Computed values

Formula; Symmetry; System; Theory; Remark; Atomic volume [Å³/atom]; measured
SnGe2C5; R3m; -; SevenNet-l3i5 (machine-learned potential); -; 12.0; -
AlGa2YN4; Pmm2; -; MS-PBEl; -; 12.7; -
AlY5Sb6; R3; -; MACE-MPA-0 (machine-learned potential); -; 35.9; -
TaKO3; Pm-3m; under uniaxial strain of +1.5% in the [110] direction; LDA; -; 12.4; unstrained TaKO3 (Pm-3m): volume 12.69 Å³/atom (298 K, diffraction)
Sc2LaCs3S6; Cm; -; WC; -; 27.1; -
AlAu2Ca; R-3m; -; WC; -; 21.2; -
NbTi3Sb2P2; P3m1; -; PET-OMat-S (machine-learned potential); -; 18.4; -
WTaN2; P3m1; -; HISS+SOC; -; 12.2; -
Ag2ZnSiS2Se2; Fmm2; -; r2SCAN-L; -; 22.6; -
Lu2S; P6_3mc; -; HSE06; -; 23.9; -
Pb6SnSe7; I4/mmm; -; HSE06; -; 29.1; -
ZnCuMg; Pm; -; r2SCAN; -; 14.8; -
Mg2YN; R-3m; -; optB86b-vdW; -; 18.8; -
SnPb4S4Se; R-3m; -; PBEsol; -; 25.8; -
AlIn5Sb6; P-4m2; -; r2SCAN; -; 34.2; -
AlCr; Pm-3m; -; r2SCAN; not the ground state; 13.9; -
AgYS2; P3m1; -; r2SCAN; -; 23.3; -
ordered Cd0.5Zn0.5S; P-4m2; under uniaxial strain of -0.8% in the [001] direction; PET-OMat-S (machine-learned potential); -; 23.0; -
half-Heusler CuMgSb; F-43m; -; WC; -; 20.0; volume 19.55 Å³/atom (diffraction)
SiSbSe3; R-3; -; HSE06+D3(BJ); -; 24.7; -
Sr4Ba3O7; Immm; under uniaxial strain of -3.6% in the [001] direction; SevenNet-0 (machine-learned potential); -; 19.3; -
ZnHg2CdS4; I-42m; -; optB88-vdW; -; 24.2; -
Rb2Ca2AsSb; P4mm; -; HSE06; -; 38.3; -
LuCo2BGe; I4mm; -; MACE-MPA-0 (machine-learned potential); -; 13.0; -
LaScIn2O6; R-3; -; r2SCAN; -; 15.1; -
AgTi2ZrN; P4/mmm; -; r2SCAN; -; 15.4; -
Hg2Cd3S4Te; Imm2; -; N12; -; 26.9; -
Ca2ZnTe3; P-3m1; -; SCAN+rVV10; -; 29.2; -
In2HgCu2Se3S2; Cm; -; PET-OMAD-S (machine-learned potential); -; 23.5; -
AlSc2N3; Immm; at p = 6 GPa; BEEF-vdW; -; 10.3; -
AlBN2; Pm; -; LDA; -; 9.2; -
SnMg2GeS6; R3; -; SevenNet-l3i5 (machine-learned potential); -; 20.5; -